Computed values

According to r²SCAN, AuScW₂O₈ (C2/c) has a net spin moment of 0.0 Bohr magnetons per atom. At the HSE06 level, Cu₂MgSiO₄ (Pmn2₁) shows a calculated smallest direct band-gap energy E_g,dir of 2.54 eV. According to r²SCAN, Zr₃C₂ (Fddd) has a V/N of 16 Å³ per atom. According to r²SCAN, the (0001) facet of Zr₂₄O₇N₂₀ (P-31m) (slab: large) has a r²SCAN ΔE_ads(H) of 0.71 eV. According to r²SCAN, the (10-10) facet of Zr₂WRe₃ (R-3) has a surface energy γ of 3.0 J m-2. According to r²SCAN, Na₄W₅S₂₀ (P1) has a net spin moment of 0.0 Bohr magnetons per atom. According to r2SCAN+rVV10, (NO2)SbF6 (Cmmm) has a crystallographic density D_x of 3.62 g cm⁻³, an energy above the convex hull of competing phases of -78 meV per atom and a cohesive energy of 3.62 eV atom⁻¹. According to HSE06, Li3NbO4 (I-43m) has a calculated smallest direct band-gap energy E_g,dir of 5.51 eV and a calculated band-gap energy (incl. SOC) of 5.51 eV. According to r²SCAN, a neutral Nb-site vacancy in Nb₁₀Co₂Pt₃ (Pnnm) (Nb-rich chemical potentials) has a defect formation enthalpy ΔH_f of 2.5 eV. At the DD-RSH-CAM level, LaAc3O6 (P-3m1) shows a calculated E_g (DD-RSH-CAM) of 6.21 eV. At the r²SCAN level, the (100) facet of Pd₅Cu₂Si (Pbam) shows an electron work function of 4.6 eV. At the r²SCAN level, scheelite ThGeO₄ shows a net spin moment of 0.0 Bohr magnetons per atom. According to r2SCAN+U, Cu4O3 (I41/amd) has a V/N of 12 Å³ per atom. In experiments on it, the volume is 12.09 Å³/atom (diffraction). According to r²SCAN, Ti₅Pt₂B₈ (Pmmm) has a net spin moment of 0.0 Bohr magnetons per atom. According to r2SCANh, Tl3BaSr8PdNb11O40 (Pm) has a ΔE_f of -2.9 eV atom⁻¹. At the r2SCAN+rVV10 level, PbGeTeO₆ (P312) shows a net spin moment of 0.0 Bohr magnetons per atom. At the r2SCAN+rVV10 level, the (001) facet of SrSn₂Se₅ (Cmcm) shows a valence band maximum below the vacuum level of 6.1 eV. At the r²SCAN level, CuO (P4₂/mmc) shows a bulk elastic modulus of 167 GPa. At the r²SCAN level, Na8SiO6 (P63cm) shows a shear elastic modulus of 30 GPa and an E-modulus of 76 GPa. At the r2SCAN, from the elastic constants level, LiLa₇Ta₇IO₃₂ (P1) shows a longitudinal sound velocity v_l (polycrystalline average) of 5.34 km/s, a v_t (polycrystal) of 2.88 km/s and a Θ_D (elastic) of 395 K. At the r²SCAN level, TiNb4S4 (C2/m) shows a net spin moment of 0.0 Bohr magnetons per atom. At the r²SCAN level, Nb₂Ga₂GeSi (Pmma) shows a shear elastic modulus of 103 GPa and an E-modulus of 252 GPa. According to r2SCAN+rVV10, RhHg₄ (Im-3m) has a calculated VBM–CBM gap of 0.0 eV. At the r2SCAN+rVV10 level, the (010) facet of LaYSe₃ (Fddd) shows a valence band maximum below the vacuum level of 5.2 eV.